{"compound": "Cr5NiPt2N2", "space_group": "I4/mmm", "method": "DFT-PBEsol", "remark": "doubtful", "bulk modulus [GPa]": 241}
{"compound": "shandite-type Ni3In2Se2", "system": "(11-20) plane strained biaxially by -2.25%, remaining dimensions unchanged", "method": "r²SCAN+rVV10", "density of states within about 0.2 eV of the Fermi energy [states/eV per atom]": 0.479, "energy relative to the unstrained structure [meV atom⁻¹]": 11.90, "mean in-plane stress (negative in compression) [GPa]": -5.355}
{"compound": "β-Cu2HgI4", "system": "-1.5% strain applied along the [001] axis", "observed": "unstrained Cu2HgI4 (I-42m): volume = 32.45 Å³/atom (diffraction)", "method": "GFN1-xTB (tight binding)", "mean atomic volume [Å³/atom]": 33.3}
{"compound": "Cs2PuBrCl5", "space_group": "Cm", "method": "DFT-PBEsol", "average Cl nearest-neighbor distance [Å]": 2.569, "average Br nearest-neighbor distance [Å]": 2.734}